DFT results

crystal  space group  system  method  remark  V/N [Å^3/atom]  experiment
SiMo<sub>4</sub>Ge<sub>7</sub>  Pm, #6  biaxial ε<sub>∥</sub> = -0.5%, (001) plane  PBE  -  15.7  -
TaN  I41md  +2% biaxial strain in the (001) plane  PBEsol  -  11.0  unstrained TaN (P6/mmm): volume = 11.31 Å³/atom (diffraction)
Fe4Ni  I4/mmm  -  PBE  -  11.5  -
cubic yttrium sesquioxide  Ia-3, #206  biaxial ε<sub>∥</sub> = -0.5%, (001) plane  PBE  -  15.1  unstrained Y2O3 (Ia-3): volume = 14.87 Å³/atom (diffraction)
BaHfH<sub>6</sub>  R-3m, #166  -  r2SCAN  -  9.2  -
Zn<sub>7</sub>SeTe<sub>6</sub>  R-3m, #166  -  PBE  -  23.3  -
NaSbOSe  R3m  -  SevenNet-0 (machine-learned potential)  -  19.7  -
ScZnAlO<sub>4</sub>  R3m, #160  -  MACE-MPA-0 (machine-learned potential)  -  11.1  -
NaNbO3  Amm2  -  PBE  -  12.8  NaNbO3 (Pbcm): volume = 11.92 Å³/atom (diffraction)
NaBiSe<sub>2</sub>  R-3m, #166  -  PET-OMat-S (machine-learned potential)  -  27.6  -
Cd<sub>2</sub>Bi  P6/mmm, #191  -  PBE  -  27.0  -
scandium orthotantalate  P-4m2, #115  -  r2SCAN+D3(BJ)  -  10.4  -
TiNbCo<sub>6</sub>  P-6m2, #187  -  r2SCAN  doubtful  11.7  -
LaAu  Cmcm  at 0.5 GPa  PBEsol  -  26.4  -
Ti<sub>2</sub>N<sub>2</sub>O  Cmc2<sub>1</sub>, #36  -  PBE  -  16.7  -
SrZrCu<sub>4</sub>Si<sub>4</sub>  P4mm, #99  -  SevenNet-l3i5 (machine-learned potential)  -  15.9  -
HfCo<sub>6</sub>Ge<sub>3</sub>Si<sub>3</sub>  P-6m2, #187  ε_[11-20] = -1.5%, uniaxial  PBEsol  -  12.2  -
Cd<sub>2</sub>Si<sub>2</sub>P<sub>3</sub>I<sub>3</sub>  Cm, #8  at p = 1 GPa  rev-vdW-DF2  -  24.1  -
Ni<sub>2</sub>PAs  P-6m2, #187  -  LDA  -  12.7  -
Li2LaSn  Fm-3m  -  MACE-MPA-0 (machine-learned potential)  -  21.5  -
B<sub>3</sub>N<sub>2</sub>As  P3m1, #156  -  PBEsol  -  8.2  -
Al<sub>2</sub>AsBi  R3m, #160  -  PET-OMAD-S (machine-learned potential)  -  27.1  -
trigonal elemental selenium  P3<sub>1</sub>21, #152  -  SevenNet-l3i5 (machine-learned potential)  doubtful: it relaxed to a cell whose proportions differ from the given one's by over 8%  34.8  volume = 27.10 Å³/atom (diffraction)
NaCrSe<sub>2</sub>  R-3m, #166  -  PET-OMat-S (machine-learned potential)  -  21.1  volume = 20.50 Å³/atom (300 K, diffraction)